DFT results

crystal & space group & theory & V/N [Å³/atom] & experimental value \\
\hline
NaLi5O6 & R32 & r2SCAN & 9.0 & - \\
ST12 Ge & - & PBEsol & 20.5 & volume 20.45 Å³/atom (diffraction) \\
orthorhombic Mg2Pd5Al & Pbam, #55 & PBEsol & 14.7 & - \\
rhombohedral Mg3HgTe3Se & R3m, #160 & r2SCAN & 32.2 & - \\
RbMgAs & P4/nmm & HSE06 & 28.8 & - \\
rhombohedral YNi2In & R-3m, #166 & r2SCAN & 17.9 & - \\
Ti3NiAl6 & Amm2 & r2SCAN & 15.2 & - \\
tetragonal La2Sb & I4/mmm, #139 & PBEsol & 31.4 & volume 32.32 Å³/atom (diffraction) \\
monoclinic InCuHfS3 & P21/m, #11 & PET-OMat-S (machine-learned potential) & 22.3 & - \\
orthorhombic HfO2 & Pbcn, #60 & PBEsol & 12.1 & HfO2 (P21/c): volume 11.53 Å³/atom (diffraction) \\
hexagonal Mg3RhAl3Si2 & P-62m, #189 & PBEsol & 16.9 & - \\
hexagonal Sc3RhGa3Si2 & P-62m, #189 & PET-OMat-S (machine-learned potential) & 17.2 & - \\